Calculated properties

- rocksalt SnS: HSE calculated band gap 0.00 eV; vs expt.: SnS (orthorhombic, Pnma): band gap 1.07 eV (ceramic)
- CdSe in P3121, No. 152: PET-OMAD-S (machine-learned potential) cell volume per atom 24.7 Å³/atom; vs expt.: CdSe (P63mc): volume 28.05 Å³/atom (diffraction)
- galena (PbS) in Fm-3m, No. 225, ε = +4.5% along [110], all other strain components zero: GGA-PBE (remark: without LO-TO splitting) maximum zone-center phonon frequency (no LO-TO splitting) 27 1/cm; vs expt.: unstrained PbS (Fm-3m): highest zone-centre phonon 65 cm⁻¹ (at 300 K)
- CrWCN in I-4m2, No. 119, at a pressure of 4 GPa: GGA-PBEsol mean density of states in a window of roughly ±0.2 eV centred on E_F 0.639 states/eV per atom, spin polarisation near the Fermi level 20.46 %, largest local magnetic moment (spin contribution) 1.711 Bohr magnetons